First-principles data

| Formula | Space group | Case | Functional | Remark | Net magnetic moment [μB per atom] | measured |
|---|---|---|---|---|---|---|
| Ge1 Mo1 O2 | C2/m, monoclinic | on the lattice of MoSnO2 | LDA | - | 0.00 | - |
| VPt3 | Pm-3m | - | r2SCAN+SOC | - | 0.34 | saturation moment per atom 0.025 μB (4.2 K, high-field magnetization to 150 kOe) |
| Al1 Co5 Ta2 | C222, orthorhombic | +2.4% uniaxial strain along [100], other dimensions held | optB86b-vdW | - | 0.25 | - |
| NaLiNi2O4 | P-1 | - | WC | doubtful | 0.25 | - |
| MnRu2Bi | Fm-3m | on the lattice of MnRu2Sb | r2SCAN+rVV10 | - | 1.03 | - |
| Ni3 Pt1 | R-3m, rhombohedral | - | HSE12 | - | 0.90 | Ni0.75Pt0.25 (alloy): saturation moment per atom 0.44 μB |
| C2 Cu1 N2 S2 | P-1, triclinic | - | r2SCAN+D3(BJ) | not the ground state | 0.14 | - |
| Ir1 Mn1 Ni1 V1 | Pmmm, orthorhombic | +1% uniaxial strain along [100] | WC | doubtful | 0.44 | - |